Simulation summary

| crystal | space group | case | theory | remark | result | experiment |
|---|---|---|---|---|---|---|
| 4Hc-tantalum(IV) selenide | P6₃mc | +6.75% shear strain between [11-20] and [0001] | LDA | - | DOS within ~0.4 eV of EF 0.685 states/eV per atom | - |
| HgMg2S2Te | P3m1 | - | r2SCAN | doubtful: the gap is so narrow that the bands may be crossed or inverted | computed smallest valence-to-conduction band gap at the same k-point 0.034 eV | - |
| RuSi2 | P4/mmm | - | PBEsol | - | bulk modulus 189 GPa | - |
| Sn2CdBr6 | P-31m | - | mBEEF | doubtful: it includes the strain energy of another functional's geometry | formation energy per atom -0.91 eV per atom | - |
| C₄H₈N₂O₂Te | P1̄ | - | HISS+SOC | - | computed energy band gap 3.23 eV | - |
| LuVPO | Pmma | +2% biaxial strain in the (100) plane | HSE06 | - | computed energy band gap 1.21 eV | - |
| Ti₂SiGeO₈ | I4̄m2 | on the lattice of Zr2SiGeO8 | r2SCAN | - | optical absorption threshold at 10 per micron 2.817 eV; R(589 nm) 20.81 %; n at 589 nm 2.678; imaginary part of the refractive index at 589 nm 0.000; n at 193 nm 1.434; imaginary part of the refractive index at 193 nm 1.540 | - |
| BeHg₃Te₄ | I4̄2m | - | PBE0 | - | volume per atom 31.4 Å³/atom | - |
| La₃CuPbS₇ | P6₃ | - | PBEsol | - | effective mass of electrons 0.64 m_e | - |
| Zr₂RuSi₂ | Immm | - | PBEsol | - | formation energy per atom -0.97 eV per atom | - |
| Sn2Ge2SeSTe2 | Pm | at 3 GPa | HSE06 | - | computed smallest valence-to-conduction band gap at the same k-point 0.326 eV | - |
| KAg₂TlSe₂ | P3̄m1 | - | PET-OMat-S (machine-learned potential) | - | bulk modulus 28 GPa | - |
| ordered BaMg₀.₇₅Zn₀.₂₅ | P4/mmm | - | HSE06 | - | volume per atom 40.3 Å³/atom | - |
| YbZn₂P₂ | P3̄m1 | - | MACE-MPA-0 (machine-learned potential) | - | volume per atom 19.0 Å³/atom | volume = 19.02 Å³/atom (diffraction) |
| MnFe₄Pt₃ | Pm | +2% biaxial strain in the (001) plane | HSE06 | - | DOS within ~0.4 eV of EF 0.332 states/eV per atom; largest on-site spin moment 4.043 μ_B | - |
| gallium sesquitelluride (Ga₂Te₃) | I4₁md | - | HSE06 | doubtful: it includes the strain energy of another functional's geometry | formation energy per atom -0.42 eV per atom | Ga2Te3 (α, F-43m): formation enthalpy = -0.495 eV/atom |
| VWB₄ | Pmma | - | r2SCAN | - | bulk modulus 317 GPa | - |
| GeSi₄C₄Sn | I4̄ | - | PET-OMat-S (machine-learned potential) | - | volume per atom 13.4 Å³/atom | - |
| TiOsFeAl | F-43m | +3.6% biaxial strain in the (001) plane | HSE12s | - | DOS within ~0.2 eV of EF 0.209 states/eV per atom; DOS spin polarization near EF 94.17 %; largest on-site spin moment 3.362 μ_B | - |
| Sr6Pt2Au | P-31m | +1.2% biaxial strain in the (0001) plane | PET-MAD-S 1.6 (machine-learned potential) | - | E_strained − E_unstrained 1.547 meV atom⁻¹; average in-plane stress (σxx + σyy)/2 (tensile > 0) 0.521 GPa | - |
| HfFeRhIn | F4̄3m | - | LDA | - | volume per atom 15.0 Å³/atom | - |
| HfAu₄ | I4/m | - | HSE06 | - | formation energy per atom -0.42 eV per atom | - |
| Ga₂As₂Se₃Te₃ | P2/m | +1% uniaxial strain along [010], other dimensions held | r2SCAN+SOC | - | DOS within ~0.2 eV of EF 0.320 states/eV per atom | - |
| In2AlP2As | I4/mmm | - | BEEF-vdW | - | volume per atom 20.6 Å³/atom | - |